- WMoS3Se, sheet, +2% uniaxial strain in its plane, at right angles to a shortest lattice vector, other dimensions held: r2SCAN (remark: doubtful) EA 4.53 eV
- tetragonal Ti-Au compound TiAu4 (space group I4/m), +1.5% uniaxial strain along [100], other dimensions held: HISS electronic DOS in a window of about ±0.2 eV centered on the Fermi energy 0.297 states/eV per atom, energy difference ΔE with respect to the unstrained lattice 2.254 meV per atom, uniaxial stress σ (positive in tension) 2.881 GPa
- monoclinic ZnCdNbN3 (zinc cadmium niobium nitride) (space group Cm): PBEsol threshold energy for strong absorption (10 per micrometer) 2.668 eV, R(589 nm) 28.54 %, refractive index at a wavelength of 589 nm 3.293, Im(ñ) at 589 nm 0.046, refractive index at a wavelength of 193 nm 2.057, Im(ñ) at 193 nm 1.887
- cubic Ag3AsO4 (space group P-43n), at 4 GPa: r2SCAN unit cell dimension a 6.061 angstrom, crystallographic density Dx 6.899 g/cc, mean NN distance 1.940 angstrom, smallest first-neighbour distance of oxygen 1.705 angstrom, largest O–ligand distance in the first coordination shell 1.705 angstrom, volumetric change -4.016 %; vs expt.: Ag3AsO4 (P-43n) at ambient pressure: density = 6.657 g/cm³ (298 K); Ag3AsO4 (cubic (H2_1), P-43n) at ambient pressure: a = 6.12 Å
- SbAs5S3Se6 (space group Cm), -3% uniaxial strain along [100]: HSEsol computed energy band gap 0.85 eV
- rhombohedral Ca4PdO6 (calcium palladium oxide) (space group R-3c): PBEsol (remark: without LO-TO splitting) highest Γ-point phonon frequency 590 cm-1
- LiBi (space group Pm-3m): SevenNet-l3i5 (machine-learned potential) total energy with respect to the P4/mmm structure 18.17 meV per atom
- rhombohedral Mg-Rh-Al compound Mg2RhAl3 (space group R-3m), at 10 GPa: SCAN+rVV10 atomic volume 15.1 A^3/atom
- KNaZnCdSbP (space group P3m1): mTASK electron effective mass 0.13 m₀
- monoclinic Ni-Au-Ag-In compound Ni5AuAgIn5 (space group Cm): LDA electronic DOS in a window of about ±0.4 eV centered on the Fermi energy 0.494 states/eV per atom
- tetragonal Ba-Cu-Sn-Bi compound Ba2Cu4Sn3Bi (space group P-4m2): HISS atomic volume 24.3 A^3/atom
- tetragonal Sr3Fe2O4Cl2 (space group I4/mmm): LDA electronic DOS in a window of about ±0.4 eV centered on the Fermi energy 0.408 states/eV per atom, degree of spin polarisation around EF -71.96 %, maximum site-projected spin moment 2.846 Bohr magnetons; vs expt.: ordered moment = 2.82 μB (for Fe)